* rhombohedral AgAl7 (R-3m), (11-20) face, film thickness 7.2 Å: HSEsol (remark: doubtful: it includes the strain energy of another functional's geometry) surface energy 1.10 J/m²
* rhombohedral ordered MgSe0.5Te0.5 (R-3m), (11-20) face, film thickness 10.0 Å: TASK ionization potential 4.74 eV
* orthorhombic TaTi3C4 (Cmmm), substitutional manganese on the titanium site (site 1 of 2), on 1 of 12 sublattice sites: vdW-DF2 (remark: doubtful: it includes the strain energy of another functional's geometry) substitution energy 2.84 eV
* MgTa2O6 (C2/m): r²SCAN bulk modulus 124 GPa [expt.: MgTa2O6 (P42/mnm): bulk modulus 205.8 GPa (powder, high-pressure synchrotron X-ray diffraction)]
* Hf2CrN3 (Immm), (010) surface, 8.9 Å film: r²SCAN net magnetic moment 0.41 μB per atom
* cubic MnFeAs (F-43m), substitutional molybdenum on the manganese site, on 1 of 8 sublattice sites: r2SCAN+rVV10 (remark: doubtful) substitution energy -0.50 eV
* CsSrCaO6I (R3): r²SCAN (remark: doubtful: two programs disagree under PBEsol) calculated band gap 3.21 eV
* In2Ga2PAs3 (C2), neutral As vacancy (site 1 of 2), 32-atom cell, from the pure elements: AM05 (remark: doubtful: it includes the strain energy of another functional's geometry) formation energy 2.57 eV